DFT results

trigonal RbLaCu₂P₂ (P3̄m1, No. 164)
functional: r2SCAN
calculated band gap: 0.00 eV

MnCo3C (Pm-3m)
functional: r2SCAN
calculated band gap: 0.00 eV

tetragonal Sr₄BiSbO (I4mm, No. 107)
functional: GW (G₀W₀@r2SCAN)
calculated band gap: 2.01 eV

orthorhombic CsNaPtBi₂ (Cmcm, No. 63)
functional: HSE06
calculated band gap: 0.71 eV

Zr3Pt3As4 (I-43d)
functional: HSE06
calculated band gap: 1.59 eV

NH4CdCl3-type RbPbI₃
functional: HSE06
calculated band gap: 3.13 eV

Hg2IBr (I4mm)
functional: r2SCAN+rVV10
calculated band gap: 1.87 eV

monoclinic Lu(OH)Se (P2₁/m, No. 11)
functional: HSE06
calculated band gap: 3.15 eV

Ag8TeSe6 (Pmn21)
functional: r2SCAN
calculated band gap: 0.07 eV

CsBe2AcF8 (R-3)
functional: HSE06
calculated band gap: 8.62 eV

rhombohedral Ba₃Pd₈Au (R3m, No. 160)
functional: r2SCAN
calculated band gap: 0.00 eV

BaHfN2 (I-42d)
functional: HSE06
calculated band gap: 3.11 eV
experiment: BaHfN2 (P4/nmm): band gap 2.17 eV (polycrystal, optical absorption edge)

KNaYCl5 (C2/c)
functional: HSE06
calculated band gap: 6.23 eV

CdP2 (P21/c)
functional: HSE06
calculated band gap: 1.18 eV
experiment: CdP2 (phase not stated): band gap 1.93 eV (approximate)

tetragonal Sc₄Co₃Ni (P4/mmm, No. 123)
functional: r2SCAN
calculated band gap: 0.00 eV

Cs5Au4Br (Immm)
functional: HSE06
calculated band gap: 2.81 eV

Ca2Si8PoO20 (I422)
functional: r2SCAN
calculated band gap: 5.24 eV

tetragonal AgIn₂SbTe₂ (I4̄m2, No. 119)
functional: HSE06
calculated band gap: 0.50 eV

orthorhombic La₂OTe₂ (Ibam, No. 72)
functional: HSE06
calculated band gap: 0.82 eV

tetragonal Ba₄InTe₅ (I4, No. 79)
functional: HSE06
calculated band gap: 0.46 eV

trigonal BaCaCu₂P₂ (P3̄m1, No. 164)
functional: HSE06
calculated band gap: 0.00 eV

orthorhombic Na₂Ra₄W₂O₁₁ (Amm2, No. 38)
functional: r2SCAN
calculated band gap: 3.77 eV

rhombohedral HgMnF₂ (R3̄m, No. 166)
functional: r2SCAN+U+rVV10
calculated band gap: 0.00 eV

C24H12I4N2 (P-1)
functional: HSE06
calculated band gap: 2.06 eV

rhombohedral Ni₃Pt₂ (R3̄m, No. 166)
functional: r2SCAN
calculated band gap: 0.00 eV

tetragonal GdRuAsO (P4/nmm, No. 129)
functional: HSE06
calculated band gap: 0.00 eV

LaRuPO (P4/nmm)
functional: HSE06
calculated band gap: 0.00 eV
experiment: band gap 0 eV (ZrCuSiAs type, a metal, no gap)

triclinic Li₂C₂N₈·2H₂O (P1̄, No. 2)
functional: HSE06
calculated band gap: 5.55 eV

trigonal SrIrSiO₆ (P312, No. 149)
functional: HSE06
calculated band gap: 1.67 eV

monoclinic K₂LaHoS₄ (P2/m, No. 10)
functional: HSE06
remark: 4f levels left out
calculated band gap: 3.29 eV

trigonal RbAuGa₂Br₈ (P3̄, No. 147)
functional: HSE06
calculated band gap: 2.65 eV

orthorhombic MgInGa₂ (Cmcm, No. 63)
functional: r2SCAN
calculated band gap: 0.00 eV